MgCd2Se3 (space group P6_3mc, #186)
functional: r2SCAN
volume: 28.0 Å³/atom

GaAlNP (space group Pmm2), -2% biaxial strain in the (001) plane
functional: PBEsol
calculated band gap: 0.00 eV

gamma-CuBr (space group F-43m, #216), (111)-plane biaxial strain: +2%, cell clamped out of plane
functional: PBEsol
hole mass (harmonic mean over directions): 0.346 m_e
energy relative to the unstrained cell: 4.916 meV/atom
mean in-plane stress, positive in tension: 2.242 GPa
lab value: unstrained CuBr (F-43m): hole mass = 1.4 m_e (from emission band temperature shift, exciton-electron collision emission)

Ta2NiS5 (space group Cmcm, #63), (010) biaxial strain, ε = +1%
functional: PBE+D3(BJ)
volume: 19.2 Å³/atom

CsAuSe (space group Cmcm, #63), (001)-plane biaxial strain: +2.25%, cell clamped out of plane
functional: r2SCAN
mean electron effective mass: 0.39 m_e

FePtGeSi (space group P2_1, #4)
functional: PET-OMat-S (machine-learned potential)
formation energy: -0.28 eV/atom

Hf2Sn2S7Te (space group Cm)
functional: PET-OMAD-S (machine-learned potential)
remark: without LO-TO splitting
highest zone-center phonon frequency: 316 cm-1

Sb2SeTe2 (space group R3m, #160), uniaxial [1-100] strain of +0.5%
functional: HSE06
calculated band gap: 0.29 eV
lab value: unstrained Sb2SeTe2 (alloy, R-3m): band gap = 0.42 eV (98 K, FTIR)